DFT results

[HSE06+D3(BJ)-ATM] Ca₂Ga₂O₅ (calcium gallium oxide) (space group #46): calculated smallest direct gap = 3.747 eV
[MACE-MPA-0 (machine-learned potential)] CsBiNb₂O₇ (cesium bismuth niobium oxide) (space group #123): lowest optical phonon at the zone centre (negative if imaginary) = -202.0 cm⁻¹
[rev-vdW-DF2] PbSnSe₂ (lead tin selenide) (space group #99) (remark: doubtful): lattice constant c = 4.087 Å
[PBE+rVV10L] cubic perovskite PbHfO₃, starting symmetry: Pmmm: calculated smallest direct gap = 2.427 eV [lab value: PbHfO3 (perovskite, Pbam): band gap = 3.4 eV (optical measurement)]
[DFT (PBEsol)] AgInPt₃O₈ (silver indium platinum oxide) (space group #160): mean electron effective mass = 0.53 electron masses
[PBE+D3(BJ)] ScSbSe3 (space group R3m): volume = 25 Å³ per atom
[PET-MAD-S 1.6 (machine-learned potential)] 2H-SiC (space group #186), (10-10) plane strained biaxially by +2.4%, remaining dimensions unchanged: lowest optical phonon at the zone centre (negative if imaginary) = 262.0 cm⁻¹
[DFT (PBE)] TiMoN (titanium molybdenum nitride) (space group #65): lattice constant a = 6.944 Å, lattice constant b = 7.154 Å, lattice constant c = 2.983 Å, density = 7.075 g/cm³, mean distance to the nearest neighbour = 2.033 Å
[DFT (PBE)] NbTa2Si6 (space group C2/m): density = 7.782 g/cm³, mean distance to the nearest neighbour = 2.686 Å, lattice constant a = 8.857 Å, lattice constant b = 3.289 Å, lattice constant c = 9.832 Å, β of the conventional cell = 111.7 °
[HSE06@PBE] InAl₃O₆ (indium aluminum oxide) (space group #146), biaxial ε_∥ = +1.2%, (0001) plane: calculated smallest direct gap = 5.335 eV
[PBE+D3(BJ)] WMoS₄ (tungsten molybdenum sulfide) (space group #164), biaxial ε_∥ = +1%, (0001) plane: strain normal to the (0001) plane = -0.321 %
[AM05] HfSi4CGe4 (space group R3m), at 5 GPa: density of states within about 0.2 eV of the Fermi level = 0.393 states/eV per atom
[DFT (LDA)] As1 B1 Ga1 Sb1 (space group #160), under an applied pressure of 2.5 GPa: volume = 18 Å³ per atom
[PET-OMat-S (machine-learned potential)] PdPtSi (space group P-62m): volume = 15 Å³ per atom
[DFT (PBEsol)] CdZnS₂ (cadmium zinc sulfide) (space group #115), with the lattice vectors of CdZnSe₂: hole mass (harmonic mean over directions) = 0.273 m_e
[DFT (PBEsol)] Ge3 Ni4 Pt4 Si5 (space group #6), uniaxial strain ε = +3.6% along [010]: calculated band gap = 0.0 eV